First-principles data

1. zinc-blende AlP in F-43m, +1% biaxial strain in the (001) plane: GGA-PBEsol energy relative to the unstrained cell 1.528 meV/atom, mean in-plane stress, positive in tension 1.217 GPa
2. cubic boron arsenide in F4̄3m, under biaxial strain of -1.5% in the (001) plane: GGA-PBEsol density 5.340 g/cm³, mean distance to the nearest neighbour 2.054 Å, shortest distance from B to its first shell of neighbours 2.054 Å, longest distance from B to its first shell of neighbours 2.054 Å, strain normal to the (001) plane 0.788 %; vs experiment: unstrained BAs (F-43m): density = 5.22 g/cm³
3. MgInAlO4 in R3m: PET-OMat-S (machine-learned potential) volume 12 Å³/atom
4. IrAl3 in P63/mmc, -4.5% biaxial strain in the (0001) plane: RPBE calculated band gap 0.0 eV
5. hexagonal ZrMoN₂ (zirconium molybdenum nitride) in P6̄m2: GGA-PBEsol density of states within about 0.2 eV of the Fermi level 0.528 states/eV per atom, mean Fermi velocity 2.597 10⁵ m/s, shear modulus (Hill average) 136.4 GPa, Young's modulus (Hill average) 355.9 GPa, elastic constant C11 487.8 GPa, elastic constant C12 200.0 GPa
6. cubic LiPdAl₂ intermetallic in Fm3̄m: GGA-PBEsol density of states within about 0.2 eV of the Fermi level 0.224 states/eV per atom, mean Fermi velocity 10.73 10⁵ m/s, shear modulus (Hill average) 61.57 GPa, Young's modulus (Hill average) 156.6 GPa, elastic constant C11 151.9 GPa, elastic constant C12 95.28 GPa
7. B2 CoAl in Pm-3m: LDA volume 11 Å³/atom
8. TaN in P63/mmc: r²SCAN phonon-limited resistivity at 300 K 20 μΩ cm; vs experiment: TaN (hexagonal): resistivity = 128 μΩ cm (298 K)
9. half-Heusler MgLiP in F4̄3m: PET-OMAD-S (machine-learned potential) volume 18 Å³/atom
10. cubic Laves phase Al₂Lu: GGA-PBEsol (remark: without LO-TO splitting) top optical phonon 431 cm-1
11. tetragonal VZr₂N₃ (vanadium zirconium nitride) in I4/mmm: r²SCAN (remark: not the ground state) net moment 0.4 μB/atom
12. tetragonal CdZn₂Te₃ (cadmium zinc telluride) in I4̄m2: GGA-PBEsol calculated smallest direct gap 0.943 eV
13. tetragonal Al₂GaBN₄ in I4̄2m: revTPSS mean electron mass 0.39 m_e
14. rhombohedral RuRh intermetallic in R3̄m: optB86b-vdW volume 14 Å³/atom
15. c-boron phosphide, under biaxial strain of +0.75% in the (110) plane: GW (G0W0@PBE) calculated smallest direct gap 4.167 eV; vs experiment: BP (F-43m): smallest direct gap = 4.25 eV (film, photo- and electroreflectance)
16. gamma titanium aluminide, +3% (001) biaxial strain, out-of-plane dimension fixed: r²SCAN lowest optical phonon at the zone centre (negative if imaginary) 262.1 cm⁻¹, resistivity from phonons at 300 K (in the basal plane) 17.43 μΩ cm, resistivity from phonons at 300 K (along c) 30.00 μΩ cm, electron-phonon coupling constant λ 0.406, electrons' mean free path at 300 K 5.329 nm; vs experiment: unstrained TiAl (phase not stated): resistivity = 48.5 μΩ cm (fused sample)
17. orthorhombic SnSi₃ (tin silicide) in Fmm2, under biaxial strain of -0.5% in the (001) plane: revTPSS calculated band gap 0.0 eV
18. wurtzite BeO in P63mc: GGA-PBEsol lowest optical phonon at the zone centre (negative if imaginary) 323.8 cm⁻¹, mean lattice thermal conductivity at 300 K 361.0 W/(m K), lattice thermal conductivity across the c axis at 300 K 361.5 W/(m K), lattice thermal conductivity along the c axis at 300 K 359.9 W/(m K), mean lattice thermal conductivity at 300 K with a single isotope of each element 368.4 W/(m K); vs experiment: thermal conductivity = 209 W/(m K) (311 K), thermal conductivity = 370 W/(m K) (bromellite, in the basal plane), thermal conductivity = 2.1 W/(cm K), or 210 W/(m K) (ceramic, 98% BeO)
19. cubic potassium sulfide (K₂S) in Fm3̄m: LDA calculated smallest direct gap 2.621 eV
20. tetragonal LiCd₂P₂ (lithium cadmium phosphide) in I4/mmm: MACE-MPA-0 (machine-learned potential) (remark: without LO-TO splitting) top optical phonon 294 cm-1
21. beta-cristobalite silica in I4̄2d, under biaxial strain of -3% in the (110) plane: optB88-vdW volume 14 Å³/atom; vs experiment: unstrained SiO2 (P3221): volume = 12.55 Å³/atom (diffraction)
22. tetragonal Al₃NAs₂ in I4̄m2: GGA-PBEsol volume 18 Å³/atom
23. tetragonal AlBN₂ in P4̄m2: r²SCAN (remark: doubtful) hole mass (harmonic mean over directions) 0.896 m_e
24. zinc-blende GaSb in F-43m, at 8 GPa: GGA-PBEsol volume 25 Å³/atom